Simulation summary

r2SCAN+U+rVV10 predicts that Li4Ni3Ti5O16 (P1) has an atomic volume of 10.2 Å^3/atom.
PBE0 predicts that cubic NaIn₇Si₄F₂₄ (P-43m, no. 215) has an atomic volume of 17.2 Å^3/atom.
r2SCAN gives Cu2BeSiTe4 (I-42m) (no spin) an atomic volume of 25.1 Å^3/atom.
r2SCAN+rVV10 predicts that MgCdTeS (P3m1) has an atomic volume of 28.4 Å^3/atom.
r2SCAN predicts that Sc2Ta2C3 (R-3m) has an atomic volume of 13.5 Å^3/atom.
r2SCAN+rVV10 predicts that orthorhombic Pd₃Au₄ (Immm, no. 71) has an atomic volume of 16.1 Å^3/atom.
r2SCAN predicts that orthorhombic ScNbB₃ (Cmcm, no. 63) has an atomic volume of 10.5 Å^3/atom.
r2SCAN+rVV10 gives triclinic Ca₁₃Rh₂ (P-1, no. 2) an atomic volume of 37.5 Å^3/atom.
r2SCAN+rVV10 gives orthorhombic InAsSe (Pnma, no. 62) an atomic volume of 26.8 Å^3/atom.
Experimentally, CuMnVO4 (Cmcm) has a volume of 11.67 Å³/atom (293 K, diffraction). r2SCAN+U+rVV10 predicts that orthorhombic CuMnVO₄ (Cmcm, no. 63) has an atomic volume of 11.5 Å^3/atom.
Experimentally, Mn(NO3)2 (Pa-3) has a volume of 11.85 Å³/atom (diffraction). r2SCAN+rVV10 gives cubic Mn(NO₃)₂ (Pa-3, no. 205) an atomic volume of 12.1 Å^3/atom.
r2SCAN predicts that trigonal Hf₉S₁₇ (P3m1, no. 156) has an atomic volume of 24.2 Å^3/atom.
r2SCAN predicts that monoclinic Rb₂Nb₃F₉ (C2/m, no. 12) has an atomic volume of 17.6 Å^3/atom.
PBEsol predicts that cubic LaY₃O₆ (Ia-3, no. 206) has an atomic volume of 15.4 Å^3/atom.
r2SCAN+rVV10 gives Ba3Al2O6 (I4/mmm) an atomic volume of 14.6 Å^3/atom.
r2SCAN gives monoclinic Tl₂Se₃ (C2/c, no. 15) an atomic volume of 28.8 Å^3/atom.